Simulation summary

Calculations on Se substituting for S (site 2 of 2) in Sc2S3 in Fddd (1 in 24) with HSE06 hybrid DFT yield a calculated widest gap near the Fermi level of 1.946 eV and a calculated gap between filled and empty levels of 1.946 eV. Measurements on undoped Sc2S3 (Fddd) find a band gap of 2.53 eV (powder, diffuse reflection spectroscopy).